Calculated properties

| crystal | space group | case | theory | remark | result | observed |
|---|---|---|---|---|---|---|
| δ-Sb<sub>2</sub>Te | - | substitutional Lu on the Sb site (site 1 of 3), 1 in 24 | rev-vdW-DF2 | - | energy of substitution -0.99 eV | - |
| Au₈Ag₃ | - | (100) slab, about 13 Å thick ({510} on the underlying cubic axes), with Hg for the outermost Au | HSE06 | - | workfunction 4.50 eV | - |
| YScTa₂O₈ | C2 | P_O defect (site 4 of 4), 1 in 16 | HSE06 | doubtful: it includes the strain energy of another functional's geometry | energy of substitution 7.62 eV | - |
| ScRuNiSi₂ | I4̄m2 | neutral Si_Ni defect, 25-atom cell | PBEsol | - | N(E) within ~0.4 eV of EF 0.511 states/eV per atom | - |
| ordered AgTe₀.₅S₁.₅ | Cc | - | HSE06 | - | V/N 24.3 Å^3/atom | volume 22.90 Å³/atom (diffraction) |
| Ag₈Cu | P1̄ | - | EAM (force field) | - | Voigt–Reuss–Hill shear modulus 28.83 GPa; isotropic Young's modulus in the Voigt–Reuss–Hill (VRH) scheme 79.36 GPa; isotropic Poisson ratio (VRH) 0.376; polycrystalline P-wave velocity 3.752 km/s; polycrystalline transverse sound velocity 1.671 km/s; θD from elastic constants 220.3 K | - |
| RaAg₂SnSe₄ | I222 | neutral Va_Ra defect, 32-atom cell | DD-r2SCANH | - | computed maximum gap around the Fermi energy 1.098 eV | - |
| SrPt₂In₂ | P2₁/m | La_Sr defect, 25% La | r2SCAN+D3(BJ)-ATM | - | N(E) within ~0.4 eV of EF 0.460 states/eV per atom | - |